{"formula": "SnSi4Ge5", "sg": "Cm", "case": "+1.2% biaxial strain in the (010) plane", "xc": "DFT-PBE", "maximum first-shell bond length around germanium [Å]": 2.680, "lattice strain perpendicular to the (010) planes [%]": -0.499}
{"formula": "Cd₆TeS₃Se₂", "sg": "Cm", "xc": "Stillinger-Weber (force field)", "V/N [Å³ per atom]": 27}
{"formula": "InBN2", "sg": "P-6m2", "xc": "rev-vdW-DF2", "V/N [Å³ per atom]": 15}
{"formula": "SiO₂", "sg": "Fddd", "case": "[001] axis strained uniaxially by +3.6%", "xc": "revPBE", "computed lowest direct bandgap [eV]": 5.810, "experiment": "unstrained SiO2 (P42/mnm): optical gap 8.75 eV (single crystal, 290 K, optical absorption threshold)"}
{"formula": "MnSn₂", "sg": "I4/mcm", "case": "biaxially strained by -2.25% in the (100) plane", "xc": "WC", "net magnetization [μB/atom]": 0.7}
{"formula": "InAuSb₂", "sg": "P-4m2", "xc": "PBEsol+D3(BJ)", "V/N [Å³ per atom]": 30}
{"formula": "Rh5B4", "sg": "P63/mmc", "case": "-1.5% uniaxial strain along [11-20]", "xc": "DFT (r2SCAN)", "remark": "doubtful", "N(E) within ~0.4 eV of EF [states/eV per atom]": 0.313}
{"formula": "MnSe", "sg": "I-4m2", "xc": "PBE+U", "θD^el [K]": 203.2, "experiment": "MnSe (cubic, Fm-3m): Debye temperature 360 K"}